First-principles data

GeSe (germanium selenide) (Cmcm) / rev-vdW-DF2 / volume per atom: 23.0 Å3/atom [observed: GeSe (Pnma): volume 22.57 Å³/atom (diffraction)]
Li₃LuAt₆ (C2/m) / r2SCAN+rVV10 / volume per atom: 35.2 Å3/atom
CaCdSeS (R3m) / HSE06+D3 / volume per atom: 22.0 Å3/atom
β-barium orthotitanate / r2SCAN+U / volume per atom: 17.8 Å3/atom [observed: volume 17.61 Å³/atom (diffraction)]
HfNbCN (P4/mmm) / DFT-r2SCAN / volume per atom: 11.5 Å3/atom
MnSnGeO₅ (Pnma) / r2SCAN+U / volume per atom: 12.9 Å3/atom
TlTaO₃ (Pm3̄m) / r2SCANh / volume per atom: 13.1 Å3/atom
Ag₂GeTe₃ (Cmc2₁) / r2SCAN+rVV10 / volume per atom: 30.8 Å3/atom
ScO (scandium monoxide) (P6̄m2) / DFT-r2SCAN / volume per atom: 11.3 Å3/atom
In2Nb4O11 (R-3c) / DFT-r2SCAN / volume per atom: 12.6 Å3/atom
Ag₂Be₆GaAlO₁₀ (P3̄m1) / DFT-r2SCAN / volume per atom: 8.6 Å3/atom
Cd₂PI (Pna2₁) / r2SCAN+rVV10 / volume per atom: 31.6 Å3/atom
Sc₂TiCN₂ (I4/mmm) / DFT-r2SCAN / volume per atom: 11.0 Å3/atom
Y₃Ir₅Cu (P3̄m1) / DFT-r2SCAN / volume per atom: 17.5 Å3/atom
Hg3ZnS4 (P-43m) / r2SCAN+rVV10 / volume per atom: 23.9 Å3/atom
CaGa2N2 (R-3m) / DFT-r2SCAN / volume per atom: 13.2 Å3/atom
ordered Hg₀.₅Cd₀.₅S₂ (P2₁/c) / r2SCAN+rVV10 / volume per atom: 21.4 Å3/atom
LiHf₃AlC₄ (R3m) / DFT-r2SCAN / volume per atom: 11.6 Å3/atom
K₂BiTaO₆ (Fm3̄m) / DFT-HSE06 / volume per atom: 13.4 Å3/atom
Tl₂Nb₂O₇ (Ima2) / SCAN / volume per atom: 13.9 Å3/atom
In₂B₃Se₃ (P1̄) / DFT-r2SCAN / volume per atom: 36.7 Å3/atom
SmGaS₃ (Pnma) / DFT-r2SCAN / volume per atom: 21.5 Å3/atom
ZrCuPS (Pnma) / DFT-r2SCAN / volume per atom: 18.3 Å3/atom
ZnGa₂HfN₄ (Pmn2₁) / DFT-r2SCAN / volume per atom: 12.4 Å3/atom
CaZr2N3 (C2/m) / DFT-r2SCAN / volume per atom: 12.7 Å3/atom
Bi₄S (R3̄m) / DFT-r2SCAN / volume per atom: 30.1 Å3/atom
Mg₂NiO₄ (Imma) / r2SCAN+U / volume per atom: 10.0 Å3/atom
Cd₂B₉N₉ (P2/m) / DFT-r2SCAN / volume per atom: 11.3 Å3/atom
Ti₂Re (I4/mmm) / DFT-r2SCAN / volume per atom: 16.0 Å3/atom
SrCoN (P4/mmm) / DFT-r2SCAN / volume per atom: 17.3 Å3/atom
Bi₂Si₂O₇ (Fd3̄m) / DFT-HSE06 / volume per atom: 10.8 Å3/atom
SrCa₂Pt₂Zn₂P₄ (P3̄m1) / DFT-r2SCAN / volume per atom: 20.1 Å3/atom